Computed values

## VS2 [R3m], -2.4% uniaxial strain along [1-100]
rVV10 results
remark: without LO-TO splitting
highest Γ-point phonon frequency: 400 cm^-1
lab value: unstrained VS2 (P-3m1): highest zone-centre phonon = 390 cm⁻¹ (powder, 5 K, far-infrared absorption in a CsI pellet)

## Mg3CdO4 [R-3m]
DFT-LDA results
remark: without LO-TO splitting
highest Γ-point phonon frequency: 644 cm^-1

## In3GaAlSb5 [R3m]
r²SCAN results
remark: without LO-TO splitting
highest Γ-point phonon frequency: 314 cm^-1

## GeSi8C [R3m]
MACE-MPA-0 (machine-learned potential) results
remark: without LO-TO splitting
highest Γ-point phonon frequency: 624 cm^-1

## TiNi2In [Fm-3m]
GGA-PBEsol results
remark: without LO-TO splitting
highest Γ-point phonon frequency: 224 cm^-1

## BeS (beryllium sulfide) [P42/mnm]
GGA-PBEsol results
remark: without LO-TO splitting
highest Γ-point phonon frequency: 628 cm^-1

## double perovskite strontium aluminum tantalate [Fm-3m], [001] axis strained uniaxially by -1.2%
r²SCAN results
remark: without LO-TO splitting
highest Γ-point phonon frequency: 877 cm^-1

## Hf2Ru6B [Fm-3m]
HSE results
remark: without LO-TO splitting
highest Γ-point phonon frequency: 600 cm^-1

## Ni3N (nickel nitride) [P6322], -1.2% isotropic strain within the (10-10) plane
r²SCAN results
remark: without LO-TO splitting
highest Γ-point phonon frequency: 632 cm^-1

## BaMgSiSn2 [I-4m2]
r²SCAN results
remark: without LO-TO splitting
highest Γ-point phonon frequency: 234 cm^-1

## NiAs-type barium oxide [P63/mmc]
HSE results
remark: without LO-TO splitting
highest Γ-point phonon frequency: 437 cm^-1
lab value: BaO (Fm-3m): highest zone-centre phonon = 146 cm⁻¹ (infrared TO mode)

## Sr4SSe3 [Pmmm]
GGA-PBEsol results
remark: without LO-TO splitting
highest Γ-point phonon frequency: 205 cm^-1

## CdZn2S2Se [I-4m2], at 2 GPa
GGA-PBEsol results
remark: without LO-TO splitting
highest Γ-point phonon frequency: 318 cm^-1

## Ga4AlAs5 [Imm2]
PET-OMat-S (machine-learned potential) results
remark: without LO-TO splitting
highest Γ-point phonon frequency: 348 cm^-1

## In2PAs [P21/m]
PET-OMAD-S (machine-learned potential) results
remark: without LO-TO splitting
highest Γ-point phonon frequency: 347 cm^-1

## BFCl2 [Cmcm], external pressure of 1.5 GPa
HSE06+D3 results
remark: without LO-TO splitting
highest Γ-point phonon frequency: 1278 cm^-1